First-principles data

At the HSE06 level, monoclinic Zn6GaHfSnO4N5 (Cc) shows a V/N of 12.7 Å3/atom.

At the r²SCAN+rVV10 level, BaTa18Mo16As4 (P4/mmm) shows a K_0 of 171 GPa.

According to r2SCAN, v_O[0] in cubic K7BaW8O24 (Pm-3m) has a total magnetic moment difference (cell with one vacancy minus perfect cell) of 0.00 Bohr magnetons.

At the HSE06 level, orthorhombic ordered Ga0.5Al0.5N (Pmc2_1) shows a magnetic moment of 0.00 μ_B/atom.

According to HSE06, MgV2Mo6S16 (Pnnm) has a calculated band gap of 1.32 eV.

According to HSE06, cubic Tl3InO6 (Ia-3) has a calculated band gap of 0.77 eV.

At the r2SCAN level, the orthorhombic GdAuO3 (101) surface (Pbcm) shows a specific surface energy of 1.07 J m⁻².

At the r²SCAN+U level, orthorhombic ScIrMo6O16 (Immm) shows a V/N of 11.4 Å3/atom.

According to r²SCAN+rVV10, Rb2NaVSe4 (Fddd) has a formation energy from the elements of -1.18 eV per atom.

At the r2SCAN level, TaRu2 (Pnma) shows a V/N of 15.0 Å3/atom.

At the r2SCAN level, the orthorhombic MgAl2GeP4 (010) surface (Pmn2_1) shows an ionisation energy of 5.73 eV.

According to r2SCAN, monoclinic TiRe2FeAl2 (C2/m) has a modulus of rigidity (G) of 65 GPa and a Young's modulus of 175 GPa.

At the r2SCAN level, hexagonal Ti2WMoC4 (P6_3mc) shows a crystallographic density D_x of 8.65 g/cm^3, a decomposition energy (negative if stable) of 5 meV per atom, an E_coh of 7.29 eV per atom and an electronic DOS g(E_F) of 0.13 per eV per atom.

According to r²SCAN+rVV10, Ta2Ga5Al (I-4m2) has a V/N of 15.5 Å3/atom.

At the r2SCAN level, the (101) surface of Ru3Nb5O16 (P-421m) shows a work function Φ of 5.45 eV.

At the HSE06+D3 level, hexagonal K7AsS2 (P6_3/mmc) shows a calculated band gap of 1.06 eV.

At the r2SCAN level, tetragonal W7Mn5Zn2Si22 (P4/mmm) shows a magnetic moment of 0.00 μ_B/atom.

According to r²SCAN+U, the triclinic Ca7Mn8Si17O48 (110) surface (P1) has a specific surface energy of 0.77 J m⁻².

At the r²SCAN+U+rVV10 level, Mn23V2O50 (C2/m) shows a V/N of 10.5 Å3/atom.

At the HSE06 level, cubic Ca6HfO8 (Fm-3m) (remark: without LO-TO splitting) shows a highest Γ-point phonon frequency of 625 cm^-1.

According to r2SCAN, NaLiBe3O4 (P-1) has a magnetic moment of 0.00 μ_B/atom.

At the HSE06 level, orthorhombic LiTaO3 (Pnma) shows a calculated band gap of 4.16 eV. In experiments on LiTaO3 (R3c), the band gap is 4.7 eV.

According to r2SCAN, the monoclinic (NH4)4KMgZn6In2F21 (31-1) surface (C2) has a specific surface energy of 0.42 J m⁻².

According to the study of adsorption in the RPA (on RPBE's orbitals and structures), the (010) surface of NiGe (Cmcm) (sites: 2) has an E(top) − E(best other site) for H in the RPA of 0.00 eV and a RPA site-preference energy of CO (top minus best other site) of -0.46 eV.

According to r2SCAN, HfV2O7 (C2/c) has a magnetic moment of 0.00 μ_B/atom.

At the r2SCAN level, CsDyRh4Ge4 (P4/mmm) shows a crystallographic density D_x of 7.78 g/cm^3, a decomposition energy (negative if stable) of 21 meV per atom and an electronic DOS g(E_F) of 0.41 per eV per atom.

According to r2SCAN, orthorhombic PdAgAu (Imm2) has a modulus of rigidity (G) of 40 GPa and a Young's modulus of 110 GPa.

At the a search for hops corrected in HSE06 (with a learned potential, which alone relaxed some or all structures) level, triclinic Ca8In2O11 (P-1) (ion: Cu, by: interstitial, directions: 1) shows a HSE06 migration barrier of interstitial Cu along the lowest-energy path of 3.44 eV.

At the an estimate of Ce³⁺'s light (r²SCAN+U ΔSCF and a learned potential's force constants, scaled to measurement) level, rhombohedral Sr3(BO3)2 (R-3c) shows an estimated Ce³⁺ 5d→4f emission energy of 3.13 eV.

According to G0W0 from r²SCAN, rhombohedral Ga2Al2Ge4TeSe3 (R3m) (start: r²SCAN) has a minimum direct G0W0 band gap (r2SCAN starting point) of 1.38 eV and a difference between the direct and fundamental band gaps (G0W0 from r2SCAN) of 0.00 eV.

According to r²SCAN+rVV10, the orthorhombic Ca4InO (010) surface (Cmcm) has a specific surface energy of 0.70 J m⁻².

According to HSE06, monoclinic ScO2 (C2/m) has a calculated band gap of 5.31 eV.